DFT results

At the PBE+U level, marcasite chromium diantimonide shows a longitudinal velocity of sound of 3.72 km s⁻¹, a v_T of 2.04 km s⁻¹ and a θ_D of 229 K. When it is measured, the Debye temperature is 281 K (orthorhombic marcasite, single crystal, calorimetric, heat capacity).
At the vdW-DF3-opt2 level, TlSe-type thallium indium telluride shows a longitudinal velocity of sound of 2.49 km s⁻¹, a v_T of 1.43 km s⁻¹ and a θ_D of 147 K. In the lab, it shows a Debye temperature of 148 K (TlSe type).
At the vdW-DF2 level, Cu3Au-type HfRh3 shows a longitudinal velocity of sound of 4.96 km s⁻¹, a v_T of 2.72 km s⁻¹ and a θ_D of 352 K. Measurements on it find a Debye temperature of 400 K (Cu3Au type, calorimetric, annealed 3 h at 1700 °C, low-temperature specific heat).
According to BLYP, B2 caesium chloride has a longitudinal velocity of sound of 2.35 km s⁻¹, a v_T of 1.23 km s⁻¹ and a θ_D of 112 K. In experiments on it, the longitudinal speed of sound is 2.839 km/s (CsCl structure, polycrystal, derived from elastic constants and density, VRH average), the transverse speed of sound is 1.586 km/s (CsCl type, 298 K, Hill average from single-crystal constants, ultrasonic pulse) and the Debye temperature is 174 K (CsCl type, calorimetric).